Calculated properties

With r2SCAN, we obtain for a neutral W vacancy (8-fold site) in W2B3 (Imm2) (25-atom cell) a density of states within about 0.4 eV of the Fermi level of 0.232 states/eV per atom.

Calculations on Pt$_2$CuGa (P4/mmm, #123) with r2SCAN yield a volume of 14.0 Å³ per atom.

Calculations on platinum at the titanium position in TiS$_3$ (P2$_1$/m, #11) (1 of 8 replaced) with HISS yield a calculated widest gap near the Fermi level of 1.546 eV and a calculated gap between filled and empty levels of 1.546 eV. In the lab, undoped TiS3 (P21/m) shows a band gap of 0.9 eV (77 K, photocurrent spectroscopy).

With r2SCAN, we obtain for Zr5Ge3 (Fmmm) a lattice constant a of 10.04 Å, a lattice constant b of 10.04 Å and a lattice constant c of 12.54 Å.